DFT results

At the PBEsol level, a neutral Pt antisite on the Ge site (site 3 of 3) in AlPt3Ca2Ge4 (space group P-4m2, tetragonal) (30-atom cell, from the pure elements) shows a defect formation enthalpy ΔH_f of 0.37 eV.
At the MACE-MPA-0 (machine-learned potential) level, Co5Te6 (space group R-3, rhombohedral) shows a formation energy of -0.14 eV/atom.
According to r2SCAN, P substituting for Ge in α-cristobalite GeO2 (space group P41212) (1 in 8) has a length of lattice vector a of 5.017 Å, a c lattice constant of 7.076 Å, an average distance from the impurity site to the 4 nearest atoms of 1.542 Å and a volumetric strain based on volume per atom of 0.858 %.
At the PET-OMAD-S+D3(BJ) (machine-learned potential) level, AgBiBaSSe2 (space group Cmcm, orthorhombic) shows a Voigt–Reuss–Hill shear modulus of 26.68 GPa, a Hill Young's modulus E_H of 69.05 GPa, a highest Gamma-point phonon wavenumber of the calculated cell of 245.9 1/cm, a VRH Poisson's ratio of 0.294, a v_L (polycrystal) of 3.545 km/s and a polycrystalline shear wave velocity of 1.915 km/s.
Experimentally, undoped BiTaO4 (P-1) has a band gap of 3.06 eV (powder, UV-vis diffuse reflectance). At the HSE06 level, a Mg dopant on a Bi site (site 1 of 2) in beta-bismuth tantalate (1 in 4) shows a theoretical maximum bandgap in the neighbourhood of the Fermi energy of 2.914 eV, a theoretical highest occupied to lowest unoccupied eigenvalue gap of 0.915 eV, a total spin moment m_s of the cell of 1 Bohr magnetons and a maximum local spin moment of 0.247 Bohr magnetons.
At the r2SCAN+D3(BJ) level, a sheet of BiSb5SeTe8 (space group Cm) (2 layers) shows a m_h* (harmonic average over directions) of 0.829 m_e.
According to r2SCAN, neutral interstitial Cu in Cu2BaO3 (space group Cmmm, orthorhombic) (36-atom cell, from the pure elements) has a defect formation enthalpy ΔH_f of 0.85 eV.
At the HSE06 level, the (110) face of AlCo2Mo (space group P4/mmm, tetragonal) (7.6 Å film) (remark: doubtful: it includes the strain energy of another functional's geometry) shows an E_surf of 3.02 J/m².
At the PBEsol level, a (100) film of Sr2RhCuO6 (about 10 Å thick, with S for the outermost O) shows a total magnetic moment per atom of 0.10 Bohr magnetons per atom.
At the PET-OMat-S (machine-learned potential) level, Co3Ir2 (space group I4/mmm, tetragonal) shows a compression modulus of 223 GPa.
At the r2SCAN level, a Ru dopant on a Rh site in InCuPdRh (space group F-43m, cubic) (1 in 8) shows a length of lattice vector a of 6.200 Å, an average distance from the impurity site to the 8 nearest atoms of 2.682 Å and a volumetric strain based on volume per atom of 0.072 %.
At the PET-OMat-S (machine-learned potential) level, Zn substituting for Ga (4-fold site) in Ga3S4 (space group I41/amd) (1 in 12) shows a substitutional energy of -0.83 eV.
At the HSE06 level, the (010) surface of Na6CdGe2 (space group C2/m) (5.2 Å film) shows a theoretical energy gap of 0.00 eV.
According to HSE06, Ag2LaLiP2 (space group P-3m1, trigonal) has an electron effective mass of 0.19 m_e.
At the BEEF-vdW level, a Ta dopant on a W site in monoclinic tungsten diphosphide (1 in 12) (remark: doubtful: it includes the strain energy of another functional's geometry) shows a substitutional energy of -0.78 eV.
At the HSE06 level, a Pb dopant on a Sb site in Ca5Sb3 (space group P6_3/mcm, hexagonal) (1 in 12) shows a substitutional energy of 1.16 eV.
At the PBEsol level, the (110) surface of ScPt2Zn (space group P4/mmm) (4.7 Å film) shows a density of states N(E) averaged over approximately E_F ± 0.2 eV of 0.419 states/eV per atom.
According to r2SCAN, a neutral Pb vacancy (next to 3 Se and 3 Te) in Pb3SeTe2 (space group P-1, triclinic) (24-atom cell, from the pure elements) has a defect formation enthalpy ΔH_f of 2.29 eV.
According to r2SCAN, the (100) face of Cr8N (space group P4_2/mnm, tetragonal) (8.2 Å film) has an average nearest-neighbour interatomic distance of 2.112 Å, a film thickness t from the outermost nuclear positions of 6.781 Å and a minimum atomic pair distance r_min of 1.842 Å.
At the HSE12s level, an O dopant on a N site (site 1 of 5) in Nb4Ti2CN5 (space group P1, triclinic) (1 in 15) shows a density of states N(E) averaged over approximately E_F ± 0.4 eV of 0.325 states/eV per atom.
At the PET-OMAD-S (machine-learned potential) level, the (11-20) surface of In2GeSTe2 (space group P3m1) (8.3 Å film) shows an E_surf of 0.25 J/m².
At the HSE06 level, Ni4Ac8Mg4O23N (space group P4mm, tetragonal) (remark: doubtful: the cell's symmetry or starting geometry may have kept it from a lower structure) shows a theoretical highest occupied to lowest unoccupied eigenvalue gap of 0.000 eV.
According to MS-PBEl, the (100) face of NiCo4 (space group C2/m, monoclinic) (7.1 Å film) (remark: doubtful: it includes the strain energy of another functional's geometry) has an E_surf of 2.56 J/m².
At the HSE12s level, a Ta dopant on a Mo site (8-fold site) in Mo4WNb3 (space group P4/mmm, tetragonal) (12.5% Ta) shows a density of states N(E) averaged over approximately E_F ± 0.4 eV of 0.525 states/eV per atom.
At the PET-OMat-S (machine-learned potential) level, the (10-10) face of AlCrTaC (space group P6_3mc, hexagonal) (7.7 Å film) shows an E_surf of 2.59 J/m².
According to WC, AuCo2Sc4 (space group R-3m, rhombohedral) (remark: doubtful: it includes the strain energy of another functional's geometry) has a formation energy of -0.39 eV/atom.
At the GW (G0W0 from r2SCAN) level, NbSe2IBr (space group P-1, triclinic) shows a theoretical maximum bandgap in the neighbourhood of the Fermi energy of 1.864 eV and a theoretical highest occupied to lowest unoccupied eigenvalue gap of 1.864 eV.
According to HSE06, MnRbCs2O4 (space group Imm2, orthorhombic) has a length of lattice vector a of 6.403 Å, a lattice constant b of 8.589 Å, a c lattice constant of 6.757 Å, a ρ of 4.202 g/cm^3, an average nearest-neighbour interatomic distance of 2.110 Å and a minimum atomic pair distance r_min of 1.681 Å.
According to r2SCAN, Fe substituting for Sn in Ca6SnO8 (space group Fm-3m) (1 in 4) has a length of lattice vector a of 9.507 Å, an average distance from the impurity site to the 6 nearest atoms of 1.962 Å and a volumetric strain based on volume per atom of -1.299 %.
According to r2SCAN, NiPdGe (space group P4/nmm, tetragonal) has a theoretical energy gap of 0.00 eV.
At the PBEsol level, the (010) face of Sr2GeNAs (space group P2_1/m, monoclinic) (5.9 Å film) shows an E_surf of 0.57 J/m².
According to r2SCAN, a neutral Ir vacancy (14-fold site) in In4RhIr3 (space group I4/mmm, tetragonal) (32-atom cell, from the pure elements) has a defect formation enthalpy ΔH_f of -0.25 eV.